How well do first-principles methods describe RbCuCl3 (Pbcn)?

Volume: calculated: r²SCAN+rVV10 24.66 Å³/atom; r2SCAN 25.92 Å³/atom; r²SCAN+U+rVV10 24.7 Å³/atom; PBE 28.51 Å³/atom | lab: 25.63 Å³/atom (diffraction)